Simulation summary

formula	space group	case	measured	theory	remark	result
CsVSe2	C2/c, #15	-	-	DFT (r2SCAN)	-	a 7.800 Å; b-axis length 12.90 Å; unit cell dimension c 6.041 Å; ρ 4.053 g/cm3; average distance from each atom to its closest neighbor 2.748 Å; conventional-cell β 112.8 deg
chalcopyrite ZnGeP2	I-42d	Mo substituting for Zn, 1 in 8	-	DFT (r2SCAN)	-	a 5.446 Å; unit cell dimension c 10.77 Å; doped-site bond distance d_avg, averaged over the 4 nearest neighbours 2.325 Å; change in average atomic volume 0.494 %
4H-silicon carbide	-	Na substitutional on Si (NaSi) (site 2 of 2), 1 out of 16	-	DFT (r2SCAN)	-	a 3.097 Å; unit cell dimension c 10.23 Å; doped-site bond distance d_avg, averaged over the 4 nearest neighbours 2.223 Å; change in average atomic volume 2.791 %
Pt9Pd2Sb	P4/mmm, #123	-	-	DFT (r2SCAN)	-	a 4.000 Å; unit cell dimension c 11.71 Å
Mn4AuC2As	P-6m2, #187	Fe substitutional on Mn (FeMn) (site 1 of 2), 1 out of 16	-	DFT (r2SCAN)	-	a 2.988 Å; unit cell dimension c 12.18 Å; doped-site bond distance d_avg, averaged over the 3 nearest neighbours 2.019 Å; change in average atomic volume -0.287 %
WRhPtNi	I-4m2	-	-	DFT (r2SCAN)	-	a 3.808 Å; unit cell dimension c 7.556 Å
Ga7P3As2Sb2	Cm, #8	-	-	DFT (PBEsol)	-	a 6.981 Å; b-axis length 4.026 Å; unit cell dimension c 23.17 Å
Pt2Al3	P-3m1	-	a = 4.209 Å (hexagonal)	DFT (r2SCAN)	-	a 4.207 Å; unit cell dimension c 5.199 Å
MgRhSb	F-43m, #216	Ca substitutional on Mg (CaMg), 1 out of 8	-	DFT (r2SCAN)	-	a 6.243 Å; doped-site bond distance d_avg, averaged over the 4 nearest neighbours 2.784 Å; change in average atomic volume 2.028 %
SnSi6C	P1, #1	-	-	DFT (r2SCAN)	-	a 3.711 Å; b-axis length 6.422 Å; unit cell dimension c 6.595 Å
Sn2Si2Ge3	Cm, #8	P substitutional on Si (PSi) (site 2 of 4), 1 out of 12	-	DFT (PBEsol)	-	a 7.196 Å; b-axis length 4.145 Å; unit cell dimension c 23.76 Å; doped-site bond distance d_avg, averaged over the 4 nearest neighbours 2.534 Å; change in average atomic volume 0.078 %
Rb2VF4	I4/mmm, #139	Cs substitutional on Rb (Cs(Rb)), 1 out of 8	-	DFT (r2SCAN)	-	a 4.170 Å; unit cell dimension c 13.96 Å; doped-site bond distance d_avg, averaged over the 9 nearest neighbours 2.994 Å; change in average atomic volume 1.531 %
Ca2Pt4Zn3Sn	P-4m2, #115	-	-	DFT (r2SCAN)	-	a 4.227 Å; unit cell dimension c 10.80 Å
ZrTi6Ge4	C2/m	-	-	DFT (r2SCAN)	-	a 9.455 Å; b-axis length 5.460 Å; unit cell dimension c 7.721 Å
sillimanite (Al2SiO5)	-	bismuth incorporated on the aluminum sublattice (4-fold site), 1/16 substitution	-	hybrid DFT (HSE06)	-	a 7.652 Å; b-axis length 5.777 Å; unit cell dimension c 7.647 Å; doped-site bond distance d_avg, averaged over the 4 nearest neighbours 2.169 Å; change in average atomic volume 1.700 %
IrIn5	Pmma, #51	-	-	DFT (r2SCAN)	-	a 8.877 Å; b-axis length 4.157 Å; unit cell dimension c 7.422 Å
ScZnGaO4	Imma, #74	-	-	DFT (r2SCAN)	-	a 5.967 Å; b-axis length 6.118 Å; unit cell dimension c 8.510 Å
Mg3Pd2Ag3	P-62m, #189	-	-	DFT (r2SCAN)	-	a 7.294 Å; unit cell dimension c 2.976 Å
TaPd	P4/nmm	In substituting for Pd, 1 in 16	-	DFT (r2SCAN)	-	a 3.300 Å; unit cell dimension c 6.089 Å; doped-site bond distance d_avg, averaged over the 14 nearest neighbours 2.986 Å; change in average atomic volume 1.115 %
Sc5Co2	C2/c, #15	-	-	DFT (r2SCAN)	-	a 14.69 Å; b-axis length 5.906 Å; unit cell dimension c 6.378 Å; ρ 4.139 g/cm3; average distance from each atom to its closest neighbor 2.489 Å; conventional-cell β 96.27 deg
Cs2ScInO4	P2/m, #10	-	-	hybrid DFT (HSE06)	-	a 5.867 Å; b-axis length 3.366 Å; unit cell dimension c 6.997 Å; ρ 6.134 g/cm3; average distance from each atom to its closest neighbor 2.403 Å; average distance d_avg from Cs to the 6 nearest atoms 3.003 Å
LaMn2BSi2	P4/mmm, #123	N substitutional on B (NB), 1 out of 4	-	DFT (r2SCAN)	doubtful: the cells may be in different spin or electronic states, so their differences needn't come from the stated change	a 4.121 Å; unit cell dimension c 5.503 Å; doped-site bond distance d_avg, averaged over the 4 nearest neighbours 2.025 Å; change in average atomic volume 6.516 %
CeCo2P2	I4/mmm	-	a = 3.893 Å (300 K, neutron powder diffraction)	DFT (PBEsol)	-	a 3.835 Å; unit cell dimension c 9.414 Å
tetragonal VIr	-	Ru substitutional on vanadium (Ru(V)), 1 out of 16	-	DFT (r2SCAN)	-	a 2.734 Å; unit cell dimension c 3.658 Å; doped-site bond distance d_avg, averaged over the 12 nearest neighbours 2.657 Å; change in average atomic volume 0.212 %